DFT results

HfAlC₂ (P4/mmm), -2.4% uniaxial strain along [001] | PET-MAD-S 1.6 (machine-learned potential) (remark: without LO-TO splitting) | ω_max(Γ): 788 1/cm
PtAg₃ (C2/m) | N12 (remark: without LO-TO splitting) | ω_max(Γ): 183 1/cm
ordered Mg₀.₂Cd₀.₈Se₀.₂Te₀.₈ (Imm2) | DFT-PBEsol (remark: without LO-TO splitting) | ω_max(Γ): 264 1/cm
rock-salt PbTe (Fm-3m), +3.6% uniaxial strain along [111], other dimensions held | SG4 (remark: without LO-TO splitting) | ω_max(Γ): 42 1/cm; vs experimental value: unstrained PbTe (rocksalt, Fm-3m): highest zone-centre phonon = 25.81 cm⁻¹ (single crystal, 100 K, inelastic neutron scattering)
ZrTaNb (I4mm) | PET-OMat-S (machine-learned potential) (remark: without LO-TO splitting) | ω_max(Γ): 191 1/cm
hexagonal Sb2Te (P-3m1), +1.6% uniaxial strain along [1-100] | r2SCAN+D3(BJ) (remark: without LO-TO splitting) | ω_max(Γ): 174 1/cm; vs experimental value: Sb2Te (P-3m1): highest zone-centre phonon = 162 cm⁻¹ (film, Raman at room temperature)
LiSrIrH₆ (F4̄3m) | SevenNet-l3i5 (machine-learned potential) (remark: without LO-TO splitting) | ω_max(Γ): 2198 1/cm
GdNi₄In (F4̄3m) | DFT-PBEsol (remark: without LO-TO splitting) | ω_max(Γ): 299 1/cm